{"formula": "HfSnF6", "sg": "Fm-3m, No. 225", "xc": "r²SCAN", "average volume per atom [Å³/atom]": 21.3}
{"formula": "Ca5Sb3", "sg": "P63/mcm", "xc": "GGA-PBEsol", "average volume per atom [Å³/atom]": 29.8, "measured": "volume = 31.02 Å³/atom (diffraction)"}
{"formula": "aluminum arsenide", "xc": "HSE06", "average volume per atom [Å³/atom]": 23.0, "measured": "volume = 22.67 Å³/atom (diffraction)"}
{"formula": "LiTlHPO3", "sg": "C2", "xc": "HSE06+D3", "average volume per atom [Å³/atom]": 13.4, "measured": "volume = 13.84 Å³/atom (diffraction)"}
{"formula": "CuGa3As2Se2", "sg": "P-4m2, No. 115", "xc": "r2SCAN+rVV10", "average volume per atom [Å³/atom]": 22.0}
{"formula": "B2 CaCd", "xc": "r2SCAN+rVV10", "average volume per atom [Å³/atom]": 27.3}
{"formula": "Ti2NbTl", "sg": "Cmcm", "xc": "r²SCAN", "average volume per atom [Å³/atom]": 18.3}
{"formula": "CrVO4-type VPO4", "sg": "Cmcm", "xc": "r2SCAN+U+rVV10", "average volume per atom [Å³/atom]": 10.6, "measured": "volume = 10.65 Å³/atom (diffraction)"}